Calculated properties

WSeS in P3m1, superlattice with a 3 + 3 repeat
functional: GFN1-xTB (tight binding)
volume: 17.8 A^3/atom

MgCdSeS in Pc, 2 + 2 superlattice
functional: revPBE
volume: 27.1 A^3/atom

Ag in Fm-3m
functional: PET-OMat-S (machine-learned potential)
volume: 17.9 A^3/atom
measured: volume = 17.05 Å³/atom (293 K, diffraction)

niobium molybdenum sulfide NbMoS$_4$ in Cm
functional: GFN1-xTB (tight binding)
remark: doubtful: it relaxed to a cell whose proportions differ from the given one's by over 8%
volume: 16.5 A^3/atom